Within r²SCAN, CuRuO4 (space group Pnc2) (no spin) is found to have a density of 6.29 g/cc, an atomisation energy per atom of 4.42 eV/atom and a density of states at the Fermi level of 0.374 per eV per atom.

ordered Ag2Te0.5Se2.5 (space group Pm, #6) was studied in r²SCAN+rVV10, where its cell volume per atom equals 23.1 Å^3/atom.

Ca3La3Au4 (space group Amm2, #38) was studied in r²SCAN, where its cell volume per atom equals 28.6 Å^3/atom.

Rb2GeS3 (space group C2/m, #12) (temperature: 600, bands: hse06, carriers: holes, doping: 19) was studied in perturbation theory (r²SCAN), where its ε∞ used in AMSET equals 3.4.

Within r²SCAN, ordered BeTe0.5Se0.5 (space group I-42d, #122) is found to have a K0 of 68 GPa.

karrooite (MgTi2O5) (space group Cmcm) was studied in Meep, on r²SCAN+U with the gap of HSE06, where its wire-grid polarizer extinction ratio at 365 nm equals 0.1 dB and its transmission of the wire grid at 365 nm equals 96 %.

stibnite Sb2S3 (space group Pnma, #62) was studied in TASK, where its calculated energy band gap equals 1.97 eV. When it is measured, the band gap is 1.7 eV (orthorhombic stibnite, single crystal, optical absorption).

Within GGA-PBEsol, Ti3V2Ge3 (space group P63/mcm) is found to have a G of 70 GPa and a Young's modulus of 183 GPa.

NiGeTeO6 (space group P312, #149) was studied in r²SCAN+U, where its density equals 6.18 g/cc and its decomposition energy (negative if stable) equals 19 meV/atom.

AgZn2GaS4 (110) (space group Pmn21, #31) was studied in r²SCAN, where its ionization energy equals 6.13 eV.

CdSiBi2 (space group I-42d, #122) was studied in Boltzmann equation in r²SCAN+rVV10, where its proportion of κL due to wave-like phonon tunnelling at 300 K (Boltzmann equation, r2SCAN) equals 6.58 % and its mean ratio of phonon line width to phonon frequency at 300 K (DFT-BTE, r2SCAN) equals 2.89 %.

Sr5CaO6 (space group C2/m, #12) was studied in Boltzmann equation in the hybrid HSE06, where its κL,max/κL,min at 300 K (HSE06, BTE) equals 1.19, its smallest principal value of the lattice thermal conductivity tensor at 300 K (HSE06) equals 5.48 W m-1 K-1, its average phonon linewidth as a percentage of frequency at 300 K from a BTE calculation at the HSE06 level equals 3.18 % and its average lattice thermal conductivity at 300 K from the Boltzmann transport equation (HSE06) equals 5.84 W m-1 K-1.